{"formula": "YNiSb", "sg": "F-43m", "xc": "DFT-PBE", "calculated energy band gap [eV]": 0.30}
{"formula": "Pd2In3 intermetallic", "sg": "P-3m1", "xc": "r2SCAN0", "mean atomic volume [Å3/atom]": 19.6}
{"formula": "CoBr2", "sg": "P-3m1", "xc": "DFT-PBEsol", "mean atomic volume [Å3/atom]": 23.5}
{"formula": "β-K3AlF6", "xc": "B3LYP", "lattice constant a [Å]": 13.482, "length of lattice vector c [Å]": 8.698}
{"formula": "BeTe", "sg": "F-43m", "measured": "a = 5.617 Å", "xc": "BLYP", "lattice constant a [Å]": 5.751}
{"formula": "rock-salt EuTe", "measured": "formation enthalpy = -389.9 kJ/mol (rock-salt, 298 K)", "xc": "BEEF-vdW", "formation enthalpy [eV per atom]": -1.70}
{"formula": "Pb3Bi2S6", "sg": "Cmcm", "measured": "volume = 25.89 Å³/atom (diffraction)", "xc": "DFT (LDA)", "mean atomic volume [Å3/atom]": 24.6}
{"formula": "EuCdGeSe4", "sg": "Ama2", "measured": "a = 10.752, b = 10.627, c = 6.674 Å (293 K, X-ray diffraction, on the paper's own axes)", "xc": "DFT-PBEsol", "lattice constant a [Å]": 10.570, "lattice constant b [Å]": 10.397, "length of lattice vector c [Å]": 6.630}
{"formula": "Fe3Al2Si4", "sg": "Cmcm", "xc": "DFT-HSE06", "spin contribution to the Fe magnetic moment [μB]": 0.00}
{"formula": "LaOBr", "sg": "P4/nmm", "xc": "r2SCAN+D4", "formation enthalpy [eV per atom]": -3.33}
{"formula": "sodium indium selenide NaInSe2", "sg": "R-3m", "xc": "LAK", "calculated energy band gap [eV]": 1.70}
{"formula": "Fe2(SeO3)3", "sg": "P63/m", "xc": "r2SCAN+U", "spin contribution to the Fe magnetic moment [μB]": 3.95}
{"formula": "Mg2Si", "sg": "Fm-3m", "measured": "static permittivity = 18.8", "xc": "PBE0", "static k value": 19.7}
{"formula": "scandium chromium oxide Sc3CrO6", "sg": "R-3", "xc": "PBE+D3", "calculated smallest direct gap [eV]": 2.12}
{"formula": "ilmenite FeTiO3", "measured": "ordered moment = 4 μB (for Fe, approximate, neutron diffraction)", "xc": "DFT-PBE", "spin contribution to the Fe magnetic moment [μB]": 3.38}
{"formula": "calcium iodide CaI2", "sg": "P-3m1", "measured": "formation enthalpy = -535.1 kJ/mol (298 K)", "xc": "r2SCAN, corrected for spin-orbit coupling", "formation enthalpy [eV per atom]": -1.85}
{"formula": "zinc telluride ZnTe", "sg": "F-43m", "measured": "longitudinal speed of sound = 3.8 km/s (298 K), Debye temperature = 223 K (zincblende, from elastic constants, low-temperature limit)", "xc": "DFT-r2SCAN", "vL [km/s]": 3.85, "vT [km/s]": 2.12, "Debye temperature (ΘD) [K]": 228}
{"formula": "covellite CuS", "measured": "formation enthalpy = -50.6 kJ/mol (covellite, 298 K)", "xc": "DFT-PBE", "formation enthalpy [eV per atom]": -0.20}
{"formula": "AlB2-type CrB2", "measured": "volume = 7.82 Å³/atom (diffraction)", "xc": "RPBE", "mean atomic volume [Å3/atom]": 7.9}
{"formula": "defect chalcopyrite CdIn2Te4", "sg": "I-4", "xc": "DFT-r2SCAN", "energy of cohesion [eV per atom]": 2.64}
{"formula": "LiTi2O4 spinel", "measured": "volume = 10.55 Å³/atom (diffraction)", "xc": "LAK", "mean atomic volume [Å3/atom]": 10.7}
{"formula": "Co2TiGa", "sg": "Fm-3m", "xc": "PBE+D3", "spin contribution to the Co magnetic moment [μB]": 0.60}
{"formula": "zinc-blende CdSe", "measured": "CdSe (P63mc): bulk modulus = 53 GPa", "xc": "BLYP", "compression modulus [GPa]": 38}
{"formula": "AlB2-type LuB2", "xc": "B3LYP", "formation enthalpy [eV per atom]": -0.65}